Simulation summary

With MS2, we obtain for Al5Ir [Pmmm] (under biaxial strain of +1.6% in the (010) plane) a DOS within ~0.2 eV of EF of 0.355 states/eV per atom.
Calculations on ZnSrSi [P6_3/mmc] with HSE06 yield a calculated energy gap of 0.0 eV.
Calculations on spinel hafnium(IV) nitride with r²SCAN yield an atomic volume of 13 Å3/atom. In the lab, Hf3N4 (I-43d) shows a volume of 10.75 Å³/atom (diffraction).
Calculations on Y2ZnAl [Fm-3m] with rSCAN yield a DOS within ~0.2 eV of EF of 0.560 states/eV per atom and a ⟨vF⟩ of 4.099 10⁵ m/s.
Calculations on AlIn3AsBi3 [Pmm2] with SevenNet-l3i5 (machine-learned potential) yield a K0 of 41 GPa.
Calculations on NbTa5Si4 [P4/m] with GGA-PBEsol yield a formation energy from the elements of -0.6 eV atom⁻¹.
With HSE06, we obtain for InHgCl [F-43m] a ρ_calc of 5.725 g/cc, an average distance from each atom to its closest neighbor of 3.209 Å, a unit cell dimension a of 7.411 Å and a mean bond length between the Cl site and its 4 nearest neighbours of 3.209 Å.
With MS0, we obtain for Al2PAs [P-4m2] (2 GPa) a calculated minimum vertical band gap of 1.993 eV.
With GGA-PBEsol, we obtain for In2SeMoO8 [Cmmm] (remark: without LO-TO splitting) an ω_max(Γ) of 781 cm⁻¹.
Calculations on V2Tl [I4/mmm] with GGA-PBEsol yield a θD from elastic constants of 372.4 K.
Calculations on CdMgSi2P4 [I-4] with LDA yield a formation energy from the elements of -0.3 eV atom⁻¹.
Calculations on chalcopyrite CuBS2 (under biaxial strain of +2.25% in the (100) plane) with GGA-PBEsol yield a total energy per atom referenced to zero strain of 7.814 meV atom⁻¹ and a mean in-plane stress (negative in compression) of 3.984 GPa.
With SevenNet-0 (machine-learned potential), we obtain for PbZrCdO5 [P-1] a K0 of 123 GPa.
With r²SCAN, we obtain for RbKH2 [R3m] a calculated minimum vertical band gap of 3.639 eV.
Calculations on SnGe [P63mc] with r²SCAN yield a ρ_calc of 5.527 g/cc, an average distance from each atom to its closest neighbor of 2.649 Å, a mean bond length at the Ge site for 4-fold coordination of 2.653 Å and a mean bond length at the Sn site for 4-fold coordination of 2.653 Å.
With PBEsol+DMFT, we obtain for Ta2Nb2VN5 [P3m1] a largest screened d-shell local moment in the paramagnetic phase of 0.050 Bohr magnetons, a maximum short-time (τ = 0) d-shell moment of 1.686 Bohr magnetons and a quasiparticle mass enhancement factor m*/mb of 1.130.
Calculations on ZnK4Sb2 [R-3m] (under biaxial strain of -2% in the (10-10) plane) with GGA-PBEsol (remark: without LO-TO splitting) yield an ω_max(Γ) of 290 cm⁻¹.
Calculations on CoHf2 [P-3m1] with MS1 yield a DOS within ~0.2 eV of EF of 0.948 states/eV per atom.
Calculations on LaRbSe2 [R-3m] with r2SCANh yield a calculated minimum vertical band gap of 3.493 eV.
With GGA-PBEsol, we obtain for Al3NiAg2Ti2Hf [Amm2] a K0 of 131 GPa.
With Stillinger-Weber (force field), we obtain for Zn2Cd2SeTe3 [P3m1] a K0 of 51 GPa.
With mBJ, we obtain for PtMgO3 [Cmcm] a calculated minimum vertical band gap of 2.853 eV.
Calculations on AuCs2Cl [R-3m] with HSE06 yield a calculated minimum vertical band gap of 3.747 eV.
Calculations on In3PdLa [I4mm] with GGA-PBEsol yield a DOS within ~0.2 eV of EF of 0.487 states/eV per atom, a polycrystalline shear modulus in the Voigt-Reuss-Hill approximation of 20.73 GPa, a Hill Young's modulus EH of 56.96 GPa, an elastic modulus C11 of 102.4 GPa, an elastic modulus C12 of 46.44 GPa and an elastic modulus C13 of 71.69 GPa.
With MS-B86bl, we obtain for Sn2Al3PtY3 [P-62m] an atomic volume of 22 Å3/atom.
Calculations on ZrMgSiO5 [Cc] with MACE-MPA-0 (machine-learned potential) (remark: without LO-TO splitting) yield an ω_max(Γ) of 938 cm⁻¹.
With PET-OMAD-S (machine-learned potential), we obtain for rock salt zirconium carbide (remark: without LO-TO splitting) an ω_max(Γ) of 399 cm⁻¹. Experimentally, it has a zone-centre TO phonon of 13 THz, or 434 cm⁻¹ (zone-centre optical mode, TO and LO not distinguished).
Calculations on MgOF [C2/m] with r²SCAN yield a ρ_calc of 3.334 g/cc, an average distance from each atom to its closest neighbor of 1.853 Å, a unit cell dimension a of 6.786 Å, a b of 3.257 Å, a length of lattice vector c of 5.364 Å and a lattice angle β of the conventional cell of 94.66 deg.
With r²SCAN, we obtain for NiTi2H2 [I4/mmm] a unit cell dimension a of 2.956 Å, a length of lattice vector c of 10.99 Å, a ρ_calc of 5.409 g/cc and an average distance from each atom to its closest neighbor of 2.048 Å.
With HSE06, we obtain for SnZrBa2O6 [Fm-3m] a calculated minimum vertical band gap of 5.880 eV. Experimentally, BaZr0.5Sn0.5O3 (alloy, Pm-3m) has a band gap of 4.2 eV (UV-vis diffuse reflectance at room temperature).
Calculations on CoTi2Si [F-43m] (lattice fixed to that of Ti2CoGa) with LDA yield a lowest zone-center optical phonon frequency (negative if imaginary) of 187.4 cm⁻¹.
With MACE-MPA-0+D3(BJ) (machine-learned potential), we obtain for CuCsSe [Cmcm] a K0 of 18 GPa.